Calculated properties

According to hybrid DFT (HSE06), the neutral H interstitial in monoclinic K2LiBO3 [C2] (28-atom cell) has a calculated largest eigenvalue gap in the neighborhood of the Fermi level of 3.580 eV, a calculated energy of the lowest unoccupied state relative to the highest occupied state of 1.089 eV, a total magnetic moment per cell of 1 Bohr magnetons and a maximum spin magnetic moment on a single atom of 0.107 Bohr magnetons.
According to optB86b-vdW, Se substituting for O in scheelite-type lutetium vanadate (12.5% Se) has a calculated largest eigenvalue gap in the neighborhood of the Fermi level of 1.368 eV and a calculated energy of the lowest unoccupied state relative to the highest occupied state of 1.368 eV. When undoped LuVO4 (I41/amd) is measured, the band gap is 3.8 eV (single crystal).
At the DFT (r2SCAN) level, Fe substituting for Zn (site 4 of 4) in trigonal HgZn2Se3 [P3m1] (1 in 12) (remark: doubtful: the moment doesn't fit the electron count, so bands are partly filled on this k-mesh) shows a calculated largest eigenvalue gap in the neighborhood of the Fermi level of 0.305 eV and a calculated energy of the lowest unoccupied state relative to the highest occupied state of 0.000 eV.
According to TASK, monoclinic zinc diarsenide (ZnAs2) [P2_1/c] has a calculated largest eigenvalue gap in the neighborhood of the Fermi level of 0.955 eV and a calculated energy of the lowest unoccupied state relative to the highest occupied state of 0.955 eV. Experiment gives it a band gap of 1.05 eV (a direct gap, at an unstated temperature, from exciton absorption spectra).